{"formula": "cubic barium dichloride", "sg": "Fm-3m", "xc": "GGA-PBE", "V/N [Å³/atom]": 34, "expt.": "volume 32.95 Å³/atom (diffraction)"}
{"formula": "CuAu-ordered Ga₂PAs", "sg": "P-4m2", "case": "biaxially strained by -3% in the (001) plane", "xc": "HSE06@PBE", "theoretical lowest direct bandgap [eV]": 2.082, "expt.": "GaP0.5As0.5 (alloy, F-43m): smallest direct gap 2.04 eV (polycrystal, 1e+17 carriers per cm³, 300 K, electroreflectance)"}
{"formula": "orthorhombic Cd₂SnMgO₄", "sg": "Pmm2", "xc": "GGA-PBE", "formation energy [eV atom⁻¹]": -1.4}
{"formula": "monoclinic SnGeSTe", "sg": "Cm", "xc": "GGA-PBE", "a [Å]": 7.602, "unit cell dimension b [Å]": 4.187, "lattice parameter c [Å]": 7.190, "ρ_calc [g/cm^3]": 5.356, "mean nearest-neighbour distance [Å]": 2.671, "conventional unit-cell parameter β [°]": 108.0}
{"formula": "orthorhombic MgCd₂CuO₄", "sg": "Amm2", "xc": "GGA-PBE", "net magnetization [μB/atom]": 0.1}
{"formula": "Hf2CTa", "sg": "Imm2", "xc": "WC", "V/N [Å³/atom]": 16}
{"formula": "In2GaSb3S9", "case": "sheet", "xc": "HSEsol", "remark": "doubtful", "electron affinity (EA) [eV]": 4.4}
{"formula": "cubic CuNb", "sg": "Pm-3m", "xc": "GGA-PBEsol", "⟨vF⟩ [10⁵ m/s]": 4.165}
{"formula": "rhombohedral HgPbSTe", "sg": "R3m", "xc": "WC", "DOS near EF (about ±0.2 eV) [states/eV per atom]": 0.245, "⟨vF⟩ [10⁵ m/s]": 4.954}
{"formula": "trigonal InAlN₂", "sg": "P3m1", "case": "biaxially strained by -1% in the (0001) plane", "xc": "GGA-PBEsol", "wavenumber of the lowest-lying optical phonon at the Brillouin zone centre (negative if imaginary) [cm^-1]": 139.3}
{"formula": "orthorhombic YHf₂Nb", "sg": "Pmm2", "xc": "GGA-PBE", "ρ_calc [g/cm^3]": 9.673, "mean nearest-neighbour distance [Å]": 3.072, "a [Å]": 3.181, "unit cell dimension b [Å]": 5.077, "lattice parameter c [Å]": 5.727, "Y-site bond length averaged over the 12 nearest neighbours [Å]": 3.226}
{"formula": "baddeleyite-type hafnium(IV) oxide", "xc": "GGA-PBE", "direction-averaged hole mass mh (harmonic mean) [m₀]": 2.390}
{"formula": "cubic SnSTe", "sg": "F-43m", "xc": "PBE+SOC", "DOS near EF (about ±0.4 eV) [states/eV per atom]": 0.319}
{"formula": "SrSnBr4", "sg": "P4/nmm", "case": "at 2 GPa", "xc": "TASK", "theoretical bandgap energy [eV]": 3.6}
{"formula": "tetragonal CrPdCuAs", "sg": "I4₁/amd", "xc": "GGA-PBE", "formation energy [eV atom⁻¹]": -0.1}
{"formula": "tetragonal Sr₂TiRuO₆", "sg": "P4/mmm", "case": "+2.4% biaxial (001) strain at constant perpendicular cell length", "xc": "GGA-PBEsol", "remark": "doubtful", "net magnetization [μB/atom]": 0.1}
{"formula": "SrPd2As2", "sg": "I4/mmm", "case": "at 8 GPa", "xc": "GGA-PBEsol", "DOS near EF (about ±0.2 eV) [states/eV per atom]": 0.344}
{"formula": "orthorhombic NaAgH₂O₂", "sg": "P2₁2₁2", "case": "+3% [100] uniaxial strain", "xc": "GGA-PBEsol", "V/N [Å³/atom]": 11}
{"formula": "rhombohedral CoMnO₃", "sg": "R-3", "case": "+3% [0001] uniaxial strain", "xc": "AM05", "DOS near EF (about ±0.2 eV) [states/eV per atom]": 0.548, "highest spin magnetic moment among all atomic sites [Bohr magnetons]": 2.463}
{"formula": "CsPbBr2Cl", "sg": "P4/mmm", "case": "+0.8% biaxial strain in the (100) plane", "xc": "rSCAN", "theoretical bandgap energy [eV]": 2.0, "expt.": "unstrained CsPbBr2Cl (phase not stated): band gap 2.57 eV (polycrystal)"}
{"formula": "orthorhombic Pb₂SiC", "sg": "Pmm2", "case": "-1.2% [001] uniaxial strain", "xc": "SCAN", "theoretical bandgap energy [eV]": 0.0}
{"formula": "molybdenum(IV) selenide", "case": "nanosheet, in-plane strain: +0.5%, biaxial", "xc": "Stillinger-Weber (force field)", "remark": "without LO-TO splitting", "top zone-centre optical mode [cm^-1]": 404}
{"formula": "rhombohedral ScInO₃", "sg": "R-3", "xc": "GGA-PBEsol", "static εr": 14}
{"formula": "orthorhombic Zr₃WRu₂Si₃", "sg": "Amm2", "xc": "GGA-PBE", "a [Å]": 3.535, "unit cell dimension b [Å]": 11.89, "lattice parameter c [Å]": 6.969, "ρ_calc [g/cm^3]": 8.437, "mean nearest-neighbour distance [Å]": 2.589, "minimum first-shell coordination distance d_min of Ru [Å]": 2.442}
{"formula": "Ge₄NH₄Cl", "case": "nanosheet", "xc": "GGA-PBE", "remark": "doubtful", "electron affinity (EA) [eV]": 3.1}
{"formula": "monoclinic Zr₂NbCN₂", "sg": "Pm", "xc": "GGA-PBEsol", "V/N [Å³/atom]": 13}
{"formula": "Zn2InGaO5", "sg": "P63/mmc", "case": "+1.5% biaxial strain in the (0001) plane", "xc": "GGA-PBE", "remark": "doubtful", "direction-averaged hole mass mh (harmonic mean) [m₀]": 2.977}
{"formula": "tetragonal ZrSi₅N₈", "sg": "I-4", "xc": "PET-MAD-S 1.6 (machine-learned potential)", "remark": "without LO-TO splitting", "top zone-centre optical mode [cm^-1]": 991}
{"formula": "orthorhombic zinc silicon nitride", "sg": "Pna2₁", "case": "biaxially strained by +1% in the (001) plane", "xc": "PBE0@PBE", "theoretical lowest direct bandgap [eV]": 5.806}
{"formula": "trigonal PbGe₂C", "sg": "P3m1", "xc": "rev-vdW-DF2", "formation energy [eV atom⁻¹]": 0.5}
{"formula": "hexagonal TiSSe", "sg": "P6₃mc", "xc": "r²SCAN", "theoretical bandgap energy [eV]": 0.0}
{"formula": "orthorhombic CdSSe₄", "sg": "Pmn2₁", "case": "+1.6% [100] uniaxial strain", "xc": "PBE+D3(BJ)", "direction-averaged hole mass mh (harmonic mean) [m₀]": 0.400, "strain energy Es [meV per atom]": 1.076, "tension-positive uniaxial stress [GPa]": 0.741}